{"compound": "Nb1 Pd4 Ti1", "space_group": "Cmmm", "method": "PET-MAD-S 1.6 (machine-learned potential)", "average volume per atom [Å³ per atom]": 15.6}
{"compound": "Ca1 Mn2 P2", "space_group": "P-3m1", "system": "ε_[0001] = -0.75%, uniaxial", "method": "DFT (PBEsol)", "average volume per atom [Å³ per atom]": 16.0}
{"compound": "I1 K1 O6 Sr2", "space_group": "R-3", "method": "PBEsol+D3(BJ)", "average volume per atom [Å³ per atom]": 14.8}
{"compound": "Ag3 Au1 In2", "space_group": "Amm2", "method": "r²SCAN+SOC", "average volume per atom [Å³ per atom]": 18.9}
{"compound": "C8 La1", "space_group": "P6/mmm", "method": "optB86b-vdW", "average volume per atom [Å³ per atom]": 11.3}
{"compound": "Br2 Cs1 F2 Rb1", "space_group": "I4mm", "system": "under 1 GPa", "method": "optPBE-vdW", "average volume per atom [Å³ per atom]": 28.4}
{"compound": "Nb1 Se4 Zr1", "space_group": "I-4m2", "system": "ε_[001] = -0.5%, uniaxial", "method": "DFT-LDA", "average volume per atom [Å³ per atom]": 22.1}
{"compound": "Al2 As4 Ba2 Sr1", "space_group": "C2/m", "method": "PET-OMAD-S (machine-learned potential)", "average volume per atom [Å³ per atom]": 27.4}
{"compound": "Al1 In3 P2 Sb2", "space_group": "Pmm2", "method": "r2SCAN meta-GGA", "average volume per atom [Å³ per atom]": 28.7}
{"compound": "Cd1 O2 Sn1", "space_group": "I-42d", "method": "r2SCAN meta-GGA", "average volume per atom [Å³ per atom]": 17.6}
{"compound": "Cu1 Mo3", "space_group": "P2/m", "method": "DFT (PBEsol)", "average volume per atom [Å³ per atom]": 14.5}
{"compound": "In1 S1 Sb1 Se1 Te1", "space_group": "Pm", "method": "sX-LDA", "average volume per atom [Å³ per atom]": 29.6}
{"compound": "Ge3 Si2", "space_group": "R-3m", "method": "r2SCAN meta-GGA", "average volume per atom [Å³ per atom]": 21.7}
{"compound": "ScZrIn", "space_group": "P63/mmc", "method": "DFT (PBEsol)", "average volume per atom [Å³ per atom]": 21.8}
{"compound": "chalcopyrite AgAlS2", "system": "+2.4% (110) biaxial strain", "method": "r2SCAN meta-GGA", "average volume per atom [Å³ per atom]": 21.7, "experiment": "unstrained AgAlS2 (I-42d): volume 20.80 Å³/atom (diffraction)"}
{"compound": "PdAl2", "space_group": "Fm-3m", "system": "+2.4% biaxial strain in the (001) plane", "method": "PET-MAD-S 1.6 (machine-learned potential)", "average volume per atom [Å³ per atom]": 17.6}